We ran r²SCAN on SrPd2In (No. 51) (biaxially strained by -1% in the (001) plane) and found that its V/N is 22.5 Å3/atom.
We ran r²SCAN on V3PdCu (I4mm) (+3% biaxial strain in the (001) plane) and found that its V/N is 13.6 Å3/atom.
We ran HISS on NiAgPd2In2 (No. 156) (biaxially strained by -2% in the (11-20) plane) and found that its V/N is 15.8 Å3/atom.
When ScBiTe (No. 129) is calculated with r²SCAN+SOC, the V/N is 27.5 Å3/atom.
When Ag2HfSe3 (No. 12) is calculated with PET-OMat-S (machine-learned potential), the V/N is 24.6 Å3/atom.
When Ti5C4N (No. 71) (biaxially strained by +0.75% in the (010) plane) is calculated with r²SCAN, the V/N is 10.1 Å3/atom.
When α-quartz germanium(IV) oxide (under uniaxial strain of -3% in the [0001] direction) is calculated with HSE06, the V/N is 13.9 Å3/atom. In experiments on unstrained GeO2 (P3221), the volume is 13.53 Å³/atom (diffraction).
We ran vdW-DF2 on MnP-type IrSi (Pnma) (+1.5% uniaxial strain along [010]) and found that its V/N is 16.0 Å3/atom. In experiments on unstrained IrSi (Pnma), the volume is 13.99 Å³/atom (diffraction).
When Cs2YScSe4 (P-3m1) (+2.4% biaxial strain in the (11-20) plane) is calculated with PET-MAD-S 1.6 (machine-learned potential), the V/N is 32.0 Å3/atom.
We ran r²SCAN on Hf2Al2NbN5 (R-3m) and found that its V/N is 10.2 Å3/atom.
When CaBi2O6 (No. 162) (biaxially strained by -0.5% in the (10-10) plane) is calculated with PBEsol, the V/N is 14.7 Å3/atom.
We ran PBEsol on RuAl2 (No. 70) (under uniaxial strain of +1.2% in the [010] direction) and found that its V/N is 13.8 Å3/atom.
We ran r²SCAN on Pb5Bi2O2 (No. 123) and found that its V/N is 27.2 Å3/atom.
We ran r²SCAN+D3(BJ) on elemental sulfur (S) (No. 15) (pressure: 1.5 GPa) and found that its V/N is 22.4 Å3/atom. Experiment gives S (C2/c) at ambient pressure a volume of 24.55 Å³/atom (163 K, diffraction).
When TaMo2O8 (No. 164) is calculated with r²SCAN+rVV10, the V/N is 15.2 Å3/atom.
When SrHgAs (No. 187) is calculated with revTPSS, the V/N is 27.2 Å3/atom.
When CaLaIrCo (No. 38) is calculated with vdW-DF-cx, the V/N is 22.7 Å3/atom.
When tetragonal trizinc diphosphide is calculated with PBEsol, the V/N is 17.9 Å3/atom. Experimentally, it has a volume of 18.59 Å³/atom (diffraction).
We ran r²SCAN on ordered Hf0.2Ti0.8C (No. 166) (under uniaxial strain of +1.5% in the [11-20] direction) and found that its V/N is 10.7 Å3/atom.
When HfIrIn5 (No. 123) is calculated with r²SCAN+rVV10, the V/N is 21.4 Å3/atom.
When Ba2Sr4N3H3 (No. 12) (biaxially strained by +1.5% in the (010) plane) is calculated with PBEsol, the V/N is 20.3 Å3/atom.
We ran EAM (force field) on Pt4Cu3Al (No. 139) (biaxially strained by +2% in the (001) plane) (remark: doubtful: it relaxed to a cell whose proportions differ from the given one's by over 8%) and found that its V/N is 13.5 Å3/atom.
When InAl5P2As4 (No. 156) (biaxially strained by -1.5% in the (0001) plane) is calculated with SevenNet-0 (machine-learned potential), the V/N is 23.0 Å3/atom.
When Al4B2N2As3P (No. 1) (pressure: 5 GPa) is calculated with HSE06, the V/N is 14.2 Å3/atom.